Computed values

Crystal  Symmetry  Case  measured  Theory  Remark  Magnetic moment [μB/atom]
L12 Fe3Pd  Pm-3m  -  -  WC  -  2.12
wüstite (FeO)  -  -  -  LDA  -  2.00
L10 FeNi  P4/mmm, tetragonal  -  FeNi (alloy, Fm-3m): saturation moment per atom 1.64 μB (magnetic induction)  LDA  -  1.51
CeTe  Pm-3m  (110) surface, 10.6 Å film  -  r2SCAN+D3(BJ)  -  0.92
ReFe3  P63/mmc  (0001) surface, 8.1 Å film  -  r2SCAN  doubtful  1.05
Fe  Fm-3m  -  Fe (bcc α): saturation moment per atom 2.2 μB  PBE  -  1.05
CrFeNiCu  P4mm, tetragonal  -  -  PBEsol  -  0.61
CoFe₇N₂  P4/mmm, tetragonal  -  -  PBE  -  1.87
WRuO₄  -  (100) film, about 10 Å thick ({110} on the underlying tetragonal axes), with S for the outermost O  -  r2SCAN+rVV10  -  0.14
Hf₃VO₈  Cm, monoclinic  -  -  r2SCAN  -  0.08
Fe₂AsI  P4mm, tetragonal  -  -  LDA  -  1.16
CdCl2-type CoCl₂  -  -  -  LDA  -  1.00